DFT results

Crystal	Symmetry	Theory	V/N [Å³ per atom]	measured
Ba	Im-3m	DFT (LDA)	54.3	volume 63.44 Å³/atom (300 K, diffraction)
InSb2Se4Br	C2/m, #12	MACE-MPA-0+D3(BJ) (machine-learned potential)	27.5	volume 27.35 Å³/atom (293 K, diffraction)
Al2B2N2AsP	Pmm2	PBE+D3(BJ)	14.5	-
B1 scandium arsenide	-	PET-MAD-S 1.6 (machine-learned potential)	20.6	volume 20.39 Å³/atom (diffraction)
Au9HgSn2	C2, #5	DFT-PBE	19.3	-
Zn3S2Se	Cc, #9	DFT (LDA)	19.4	-
magnesia	P4_2/mnm, #136	PW91	12.9	MgO (Fm-3m): volume 9.33 Å³/atom (diffraction)
CdHgTe2	P-4m2, #115	RPBE	38.3	-
V3Sb2	R-3m, #166	DFT (LDA)	17.0	-
Zr2Sn3Se10	C2/m, #12	r²SCAN+D3(BJ)	26.2	-
RuNi	R-3m	SevenNet-l3i5 (machine-learned potential)	12.7	-
Ge2SnSiO8	Immm, #71	MACE-MPA-0 (machine-learned potential)	10.0	-
potassium aluminum tetrafluoride	I-4m2, #119	SevenNet-0 (machine-learned potential)	16.5	KAlF4 (P4/mbm): volume 13.06 Å³/atom (diffraction)
CsTaTe3	P63/mmc	DFT-PBEsol	34.2	-
rhenium	P6_3/mmc, #194	DFT-PBE	14.9	-
TiVGe4	F222, #22	SevenNet-l3i5 (machine-learned potential)	15.5	-